Calculations on Ca2TiSiO6 [P4/mmm] (+0.5% uniaxial strain along [110]) with LAK (remark: doubtful) yield a harmonic mean of the directional hole effective masses of 1.144 m₀. With rigid-ion Morse (force field), we obtain for TiGeO4 [No. 65] (on the lattice of SnGeO4) a bulk modulus B0 of 178 GPa. Calculations on PVO4 [Cmmm] (on the lattice of PNbO4) with r2SCAN yield a net magnetization of 0.33 Bohr magnetons per atom. With r2SCAN, we obtain for silicon (Si) [No. 206] a V/N of 18.3 Å³/atom. Experimentally, it has a volume of 18.26 Å³/atom (diffraction). With LDA, we obtain for Hf4Nb [P-3m1] (at 1 GPa) a calculated electronic band gap of 0.00 eV. Calculations on GaMnCu2Te4 [No. 82] (-0.8% biaxial strain in the (001) plane) with PBEsol yield a V/N of 26.3 Å³/atom. With MS2, we obtain for ordered HgS0.5Se0.5 [No. 115] a calculated electronic band gap of 0.00 eV. With PET-MAD-S 1.6 (machine-learned potential), we obtain for MoNb7 [No. 200] a bulk modulus B0 of 138 GPa.